Computed values

trigonal Al3B3P4As2 [P3m1] / hybrid DFT (HSE06) / B0: 107 GPa
Y2CuZn4Ga3 [P-4m2] / DFT-PBEsol / B0: 93 GPa
tetragonal BiCdBaH [P4/nmm], at the lattice parameters of BaCdBiF / DFT-PBEsol / B0: 30 GPa
cubic InPd2Ce [Fm-3m] / SevenNet-0 (machine-learned potential) (remark: doubtful: the cell is unstable against strain in DFT) / B0: 99 GPa
monoclinic Zn4IrFe [C2/m] / DFT-PBEsol / B0: 163 GPa
TaIr3Al2 [P4/mmm] / DFT (r2SCAN) / B0: 270 GPa
orthorhombic V2NbSb [Ama2] / DFT (r2SCAN) / B0: 181 GPa
trigonal Ga3InP3Sb [P3m1] / DFT-PBEsol / B0: 67 GPa
Mg3Y4Ga [P4/mmm] / PET-OMat-S (machine-learned potential) / B0: 44 GPa
Mg2Y3Sn [P-3m1] / DFT-PBEsol / B0: 54 GPa
orthorhombic LuGe [Cmcm], at the lattice parameters of YGe / HISS / B0: 67 GPa
tetragonal Ru3WNb2Ti2 [I4mm] / DFT-PBEsol / B0: 240 GPa
Ni3Cu [Pmmn] / DFT-PBEsol / B0: 213 GPa
monoclinic Ti2SiMoC4 [C2/m] / PET-OMat-S (machine-learned potential) / B0: 262 GPa
hexagonal Ga2Mo2C [P63/mmc] / SevenNet-l3i5 (machine-learned potential) / B0: 148 GPa; vs experimental value: bulk modulus = 139 GPa (synchrotron X-ray diffraction in a diamond anvil cell)
tetragonal TaFeBa2O6 [P4/mmm] / MACE-MPA-0 (machine-learned potential) (remark: not the ground state) / B0: 141 GPa
monoclinic In5Te6 [C2/m] / MACE-MPA-0 (machine-learned potential) / B0: 29 GPa
hexagonal Al2MgP2 [P63/mmc] / PBEsol+D3 / B0: 78 GPa
trigonal WMnSrO6 [P312] / DFT (r2SCAN) / B0: 110 GPa
La2ScTe [R-3m] / DFT-PBEsol / B0: 40 GPa
cubic GaMn2Re [Fm-3m] / BEEF-vdW / B0: 255 GPa
triclinic PCl2 [P-1] / vdW-DF-C09 / B0: 15 GPa
AtBr2F [Cmc21] / rVV10 / B0: 18 GPa
Sc2AlN3 [Cmc21] / DFT-PBEsol / B0: 170 GPa
monoclinic CuNiCo2 [P21/m] / EAM (force field) / B0: 167 GPa
RuZrVN2 [R3m] / PET-OMat-S (machine-learned potential) / B0: 202 GPa
tetragonal Pb5Sn3O8 [I4mm] / SevenNet-l3i5 (machine-learned potential) / B0: 26 GPa
trigonal GaB2NSb2 [P3m1] / DFT-PBEsol / B0: 103 GPa
CoNi7B4 [Cmm2] / DFT (r2SCAN) / B0: 275 GPa
rhombohedral ZnCo3 [R-3m] / PET-OMat-S (machine-learned potential) / B0: 149 GPa
hexagonal SbS [P63/mmc] / DFT-PBEsol / B0: 74 GPa
rhombohedral Y3P2 [R-3m] / MACE-MPA-0 (machine-learned potential) / B0: 68 GPa